Computed values

formula & symmetry & system & functional & result & expt. \\
\hline
Pt10Mn2AsP & I4/mmm, No. 139 & spin-restricted & r²SCAN & D(E) averaged from about 0.4 eV below to about 0.4 eV above EF 1.216 states/eV per atom; total energy relative to the ferromagnetically initialized calculation 3211 meV per Mn atom & - \\
Y6As2SbBi3 & C2/m, No. 12 & - & SCAN & calculated bandgap 0.00 eV & - \\
CH7N7O4 & Pc, No. 7 & biaxial ε∥ = -2%, (001) plane & PET-OMAD-S+D3(BJ) (machine-learned potential) & V/N 8.8 Å³/atom & unstrained CH7N7O4 (Pc): volume 9.59 Å³/atom (293 K, diffraction) \\
CoSr2O3H & Immm, No. 71 & - & SevenNet-l3i5 (machine-learned potential) & shear modulus (VRH average) 51.92 GPa; Hill-averaged Young's modulus 131.3 GPa; νH 0.265; longitudinal wave velocity of the polycrystalline aggregate 5.561 km s⁻¹; transverse sound velocity vt of the polycrystalline aggregate 3.146 km s⁻¹; Debye temperature from elastic constants 445.2 K & - \\